DFT (LDA) predicts that the (100) surface of Mg2LaSnGe (I4mm) (11.0 Å film) has a work function φ of 3.90 eV.

revTPSS gives ruthenium diboride (RuB2) (Pmmn) a DOS within ~0.4 eV of EF of 0.242 states/eV per atom.

DFT-HSE06 predicts that Zr on the Sc site in ScPtNiSn (F-43m) (1 in 8) has a DOS within ~0.4 eV of EF of 0.387 states/eV per atom.

optPBE-vdW predicts that As on the Si site in HfRh4Zn2Si (P4/mmm) (1 in 4) has a DOS within ~0.4 eV of EF of 0.276 states/eV per atom.

When AgAlS2 (P3m1) is measured, a = 3.5, c = 6.84 Å (diffraction). DFT-PBEsol predicts that AgAlS2 (P3m1) has a unit cell dimension a of 3.496 Å and a unit cell dimension c of 6.754 Å.

DFT-r2SCAN predicts that TiTa2Si2(100) surface (P4/mbm) (13.2 Å film) has a mean nearest-neighbour distance of 2.512 Å, a film thickness (nucleus to nucleus) of 11.81 Å and a closest atom–atom distance of 2.400 Å.

DFT-PBEsol predicts that a neutral Se self-interstitial in Y6GeP2Se3 (P-1) (36-atom cell, from the pure elements) (remark: doubtful: it relaxed to a cell whose proportions differ from the given one's by over 8%) has an E_f of 2.21 eV.

MS-PBEl predicts that hexagonal cobalt(II) sulfide(10-10) surface (5.7 Å film) has a DOS within ~0.2 eV of EF of 0.834 states/eV per atom.

MS-B86bl predicts that YScIr(001) surface (Pnma) (12.8 Å film) has a DOS within ~0.2 eV of EF of 0.920 states/eV per atom.

DFT-r2SCAN predicts that a neutral Cu interstitial in LiCa2NTe (P4/mmm) (30-atom cell, from the pure elements) has an E_f of 2.65 eV.

DFT-r2SCAN predicts that As on the Cu site in infinite-layer SrCuO2 (1 in 8) has a DOS within ~0.4 eV of EF of 0.186 states/eV per atom.

DFT-r2SCAN gives a (010) film of BiSb3Te6 (about 8 Å thick (on the ordered crystal's own axes), with Se for the outermost Te) an electron affinity χ of 4.30 eV.

r2SCAN+D3(BJ) gives PtPd3Cu3 (R-3) a DOS within ~0.4 eV of EF of 0.866 states/eV per atom.

DFT-r2SCAN predicts that AgHS(110) surface (Ama2) (6.5 Å film) has a surface energy σ of 0.14 J m⁻².

DFT-r2SCAN predicts that a neutral La monovacancy (site 2 of 2) in La3ScO6 (Amm2) (30-atom cell) (remark: doubtful) has a net spin magnetic moment per cell of 3 Bohr magnetons.

DFT-HSE06 predicts that a neutral Au monovacancy (site 1 of 3) in Au8Al (C2/m) (27-atom cell, Au-rich) (remark: doubtful: it includes the strain energy of another functional's geometry) has an E_f of 0.32 eV.